{"formula": "Ho2O3", "sg": "C2/m", "xc": "DFT (r2SCAN)", "mean atoms-in-molecules (AIM) charge on Ho [e]": 2.15, "mean atoms-in-molecules (AIM) charge on O [e]": -1.44}
{"formula": "Sn8Pd2Ni", "sg": "P-1", "xc": "DFT (r2SCAN)", "ωp [eV]": 4.28, "root-mean-square Fermi velocity [×10⁵ m/s]": 6.00, "interconnect figure of merit ρλ [×10⁻¹⁶ Ω m²]": 17.3, "minimum plasma energy ħω_p [eV]": 4.03, "ħω_p (max) [eV]": 4.50, "best-axis ρλ [×10⁻¹⁶ Ω m²]": 15.9}
{"formula": "Al4Au2Sc3", "sg": "C2/m", "xc": "DFT (r2SCAN)", "product of resistivity and electron mean free path along the least favourable axis [×10⁻¹⁶ Ω m²]": 21.6}
{"formula": "Ba2(OH)2BrCl", "sg": "P3m1", "xc": "r2SCAN shifted to the HSE06 gap", "static refractive index n(0)": 1.67, "ε∞": 2.80, "real refractive index (589 nm)": 1.70, "birefringence in the long-wavelength limit": 0.002, "optical anisotropy Δn (589 nm)": 0.000, "Abbe number (νd)": 43}
{"formula": "Sr8P5", "sg": "C2/m", "xc": "r2SCAN+rVV10", "distance between the nearest strontium and phosphorus atoms [Å]": 2.89}
{"formula": "IrCaTl2O6", "sg": "P21/c", "xc": "DFT (r2SCAN)", "V/N [Å3/atom]": 13.2}
{"formula": "tetragonal Ni2La3O7", "observed": "Ni2La3O7 (Cmcm): ordered moment 0.66 μB (powder, for Ni, 4 K, muon spin rotation)", "xc": "r2SCAN+U", "m(Ni) [μB]": 1.42}
{"formula": "FeTa3Zr2", "sg": "P63/mmc", "xc": "DFT (r2SCAN)", "imaginary dielectric function ε2 (interband only) at 0.5 eV": 77, "imaginary dielectric function ε2 (interband only) at 0.75 eV": 59, "imaginary dielectric function ε2 (interband only) at 1 eV": 49, "imaginary dielectric function ε2 (interband only) at 1.25 eV": 45, "imaginary dielectric function ε2 (interband only) at 1.5 eV": 36, "imaginary dielectric function ε2 (interband only) at 2 eV": 26}
{"formula": "SrSc2Pd3", "sg": "P4/mmm", "xc": "DFT (r2SCAN)", "modulus of the scandium nuclear quadrupole coupling e²Qq/h [MHz]": 6.34, "maximum scandium nuclear quadrupole resonance (NQR) frequency [MHz]": 1.36}
{"formula": "C8H14Cl5InN6O3", "sg": "P-1", "xc": "r2SCAN+rVV10", "Bader volume averaged over In sites [Å3]": 13.4, "Bader volume averaged over C sites [Å3]": 7.3, "Bader volume averaged over O sites [Å3]": 17.0, "Bader volume averaged over N sites [Å3]": 14.0, "Bader volume averaged over H sites [Å3]": 3.4, "Bader volume averaged over Cl sites [Å3]": 31.9}
{"formula": "La2B3C2", "sg": "Cmmm", "xc": "DFT (r2SCAN)", "reflectance (λ = 450 nm) [%]": 39, "reflectance (λ = 550 nm) [%]": 37, "reflectance (λ = 633 nm) [%]": 38, "reflectance (λ = 650 nm) [%]": 39}
{"formula": "MoPaBiO6", "sg": "P-31c", "xc": "DFT (r2SCAN)", "protactinium 5f occupation number per atom": 1.5, "occupied Pa 5f band center relative to the valence band maximum [eV]": -3.81, "molybdenum 4d occupation number per atom": 3.8, "occupied Mo 4d band center relative to the valence band maximum [eV]": -3.93, "oxygen 2p occupation number per atom": 4.8, "occupied O 2p band center relative to the valence band maximum [eV]": -4.48}